{"formula": "gadolinium bromotungstate (GdWO₄Br)", "sg": "P-1", "xc": "r2SCAN+U", "calculated Eg [eV]": 3.0}
{"formula": "AlB2-type manganese diboride", "xc": "r2SCAN meta-GGA", "calculated Eg [eV]": 0.0, "measured": "band gap 0 eV (a metal, no gap)"}
{"formula": "Ta₄Nb₂C₅", "sg": "C2/m", "xc": "DFT (PBEsol)", "calculated Eg [eV]": 0.0}
{"formula": "CsK2Sc(PO4)2", "sg": "P-3m1", "xc": "HSE06 hybrid DFT", "calculated Eg [eV]": 6.2}
{"formula": "Nd₄TiSn₃O₁₄", "sg": "R-3m", "xc": "an optimally tuned hybrid", "remark": "4f levels left out", "calculated Eg [eV]": 5.0}
{"formula": "weberite-type Na₂NiCrF₇", "xc": "HSE06 hybrid DFT", "calculated Eg [eV]": 5.5}
{"formula": "Cu₁₆Cd₈ZrSn₇Te₃₂", "sg": "I-42m", "xc": "HSE06 hybrid DFT", "calculated Eg [eV]": 0.8}
{"formula": "BaCe2EuO6", "sg": "Pmn21", "xc": "HSE06 hybrid DFT", "calculated Eg [eV]": 1.4}
{"formula": "Pb₅Bi₃", "sg": "I4/mcm", "xc": "r2SCAN+rVV10", "calculated Eg [eV]": 0.0}
{"formula": "La₂Pd₃Sn₅", "sg": "Ibam", "xc": "r2SCAN meta-GGA", "calculated Eg [eV]": 0.0}
{"formula": "LiBiTe₂", "sg": "R-3m", "xc": "HSE06 hybrid DFT", "calculated Eg [eV]": 1.6}
{"formula": "ScTiGe₄", "sg": "Amm2", "xc": "r2SCAN meta-GGA", "calculated Eg [eV]": 0.0}
{"formula": "Ga₁₆Ge₈SeS₇", "sg": "I-4", "xc": "r2SCANh", "calculated Eg [eV]": 1.6}
{"formula": "Cd₂₈Zn₇O₃₂(CO₃)", "sg": "R3", "case": "ISPIN = 1", "xc": "r2SCAN meta-GGA", "calculated Eg [eV]": 0.0}
{"formula": "In₃GaP₄", "sg": "I-42m", "xc": "HSE06 hybrid DFT", "calculated Eg [eV]": 1.7, "measured": "In0.75Ga0.25P (P63mc): band gap 1.6 eV (nanostructure, 10 K, photoluminescence assigned to band-to-band emission)"}
{"formula": "cubic Laves phase CaRh₂", "xc": "r2SCAN+rVV10", "calculated Eg [eV]": 0.0, "measured": "band gap 0 eV (a metal, no gap)"}